Cu3(OH)2F4 (P21/c): calculated and measured properties

Volume: calculated: r2SCAN 10.11 Å³/atom; r2SCAN+U+rVV10 9.81 Å³/atom; r2SCAN+U 10.02 Å³/atom | measured: 10.08 Å³/atom (diffraction)